Simulation summary

CuAu-type InGaAs2, (001) plane strained biaxially by -1% by r2SCAN0 -> calculated smallest direct gap 1.627 eV [measured: unstrained Ga0.5In0.5As (alloy, F-43m): band gap 0.75 eV]
Ge3Ga2Te6 in R3m, rhombohedral, (0001) in-plane biaxial strain of +2%, no out-of-plane cell relaxation by rev-vdW-DF2 -> mean distance to the nearest neighbour 2.846 Å, shortest distance from Te to its first shell of neighbours 2.824 Å, longest distance from Te to its first shell of neighbours 3.016 Å
ScFe4AlN2 in P-6m2 by MACE-MPA-0 (machine-learned potential) (remark: not the ground state) -> elastic constant C11 51.80 GPa, elastic constant C12 243.5 GPa, elastic constant C13 112.8 GPa, elastic constant C33 279.0 GPa, elastic constant C44 33.75 GPa
AlGa5N6 in R3, rhombohedral, under uniaxial strain of -1% in the [0001] direction by GGA-PBEsol -> electron effective mass 0.20 m_e
Al2CuAg2 in Immm, orthorhombic, (001) plane strained biaxially by -0.5% by EAM (force field) (remark: doubtful: it relaxed to a cell whose proportions differ from the given one's by over 8%) -> energy relative to the unstrained cell 0.468 meV/atom, mean in-plane stress, positive in tension -0.933 GPa
PtWTa2Si4 in Pm, monoclinic, under uniaxial strain of -0.75% in the [010] direction by GGA-PBE -> longest distance from W to its first shell of neighbours 2.628 Å, mean transverse strain 0.355 %
Sn6C5Ge in Pmm2 by PET-OMAD-S (machine-learned potential) -> lowest optical phonon at the zone centre (negative if imaginary) 64.70 cm⁻¹
half-Heusler SnAuLu, external pressure of 1 GPa by GGA-PBEsol -> volume 23.3 Å³/atom [measured: SnAuLu (F-43m) at ambient pressure: volume 23.58 Å³/atom (diffraction)]
orthorhombic RhGe, under uniaxial strain of +2.4% in the [100] direction by r²SCAN -> mean transverse strain -1.019 %
NiPtGeSi in P4mm, tetragonal, (010) plane strained biaxially by +1.5% by GGA-PBE -> volume 14.3 Å³/atom
PtSnS4 in P-3m1, trigonal by r2SCAN+rVV10 -> electron effective mass 0.45 m_e
RuNiAl4 in I4/mmm, -1.5% biaxial strain in the (001) plane by PET-OMat-S (machine-learned potential) -> energy relative to the unstrained cell 6.206 meV/atom, mean in-plane stress, positive in tension -4.102 GPa
rock-salt YN in Fm-3m by rev-vdW-DF2 -> volume 14.7 Å³/atom [measured: volume 14.50 Å³/atom (diffraction)]
CoPdPt2Si4 in Pm, monoclinic by PET-OMat-S (machine-learned potential) -> lowest optical phonon at the zone centre (negative if imaginary) 71.46 cm⁻¹
InSc4N5 in R-3m, rhombohedral by SevenNet-l3i5+D3(BJ) (machine-learned potential) -> formation energy -1.66 eV/atom
β-AlGaO3, (001) plane strained biaxially by +1.5% by GGA-PBEsol (remark: doubtful) -> mean in-plane stress, positive in tension 5.558 GPa